Simulation summary

We ran BLYP on Sc4CSe2S (I-4m2) (remark: doubtful: it includes the strain energy of another functional's geometry) and found that its ΔH<sub>mix</sub> relative to Sc<sub>4</sub>CS<sub>3</sub> (I4/mmm) and Sc<sub>4</sub>CSe<sub>3</sub> (I4/mmm) is 8.905 meV atom⁻¹.
When a (100) slab of BaAg<sub>2</sub>Sn<sub>2</sub> (I4/mmm) (slab thickness = 9.6 Å) is calculated with DFT-HSE06, the work function Φ is 3.71 eV.
When Ag<sub>12</sub>In<sub>3</sub>Au (Fmm2) is calculated with DFT-r2SCAN, the volume is 18.1 Å^3/atom.
When substitutional Ge on the Al site (next to 8 Al and 4 W) in Al8AgWTi2 (P4mm) (site fraction 1/16) is calculated with DFT-r2SCAN (remark: doubtful: the cells may be in different spin or electronic states, so their differences needn't come from the stated change), the substitution energy E<sub>sub</sub> is 1.03 eV.
When a (100) slab of Ir<sub>3</sub>Zn (Imm2) (slab thickness = 6.8 Å) is calculated with DFT (LDA), the density of states N(E) averaged over approximately E<sub>F</sub> ± 0.2 eV is 1.120 states/eV per atom.
When a (100) slab of tetragonal double perovskite Cs<sub>2</sub>AgAuCl<sub>6</sub> (slab thickness = 3.6 Å) is calculated with DFT-HSE06, the VBM depth below vacuum is 7.07 eV.
We ran WC on a neutral V<sub>Ga</sub> center (next to 1 N) in Ga<sub>2</sub>AlN<sub>2</sub>P (P3m1) (periodic cell with 24 atoms) and found that its density of states N(E) averaged over approximately E<sub>F</sub> ± 0.4 eV is 0.147 states/eV per atom.
We ran DFT-r2SCAN on a S<sub>Br</sub> center in Cs<sub>2</sub>HfBrI<sub>5</sub> (I4mm) (on 1 of 4 sublattice sites) and found that its substitution energy E<sub>sub</sub> is 2.40 eV.
When a Li<sub>Si</sub> center in zinc blende SiGe (on 1 of 27 sublattice sites) is calculated with r²SCAN+rVV10 (remark: doubtful: the moment doesn't fit the electron count, so bands are partly filled on this k-mesh), the cell spin magnetic moment is 1.25 μ_B and the maximum site-projected spin moment is 0.100 μ_B.
Experimentally, BaTiO3 (R3m) has a volume of 12.84 Å³/atom (diffraction). We ran r²SCAN+D3(BJ)-ATM on BaTiO<sub>3</sub> (C2/m) and found that its volume is 16.3 Å^3/atom.
When TiAu3Zn2 (P4/mmm) is calculated with DFT-r2SCAN, the total magnetic moment per atom is 0.17 μB/atom.
When the (11-20) surface of Ti4InSnC2 (P-6m2) (4.7 Å film) is calculated with r²SCAN+SOC, the work function Φ is 3.68 eV.
When a neutral V<sub>Cu</sub> center in TaRhCuGa (F-43m) (32-atom supercell, elemental reference states) is calculated with DFT-r2SCAN, the defect formation enthalpy ΔH<sub>f</sub> is -0.02 eV.
When a (11-20) slab of Ba<sub>2</sub>Pt<sub>2</sub>Al (R-3m) (slab thickness = 4.4 Å) is calculated with DFT-r2SCAN, the specific surface energy is 0.64 J m⁻².
We ran r²SCAN+rVV10 on a neutral V<sub>Te</sub> center (site 1 of 3) in TaW<sub>3</sub>Se<sub>5</sub>Te<sub>3</sub> (P3m1) (periodic cell with 48 atoms) (remark: doubtful: the cells may differ in a second way, such as a distortion that only some of them made, so their differences needn't come from the stated change) and found that its density of states N(E) averaged over approximately E<sub>F</sub> ± 0.4 eV is 0.275 states/eV per atom.
When Pd<sub>9</sub>CuZn<sub>2</sub> (P4/mmm) is calculated with DFT-HSE06, the density of states N(E) averaged over approximately E<sub>F</sub> ± 0.4 eV is 0.635 states/eV per atom.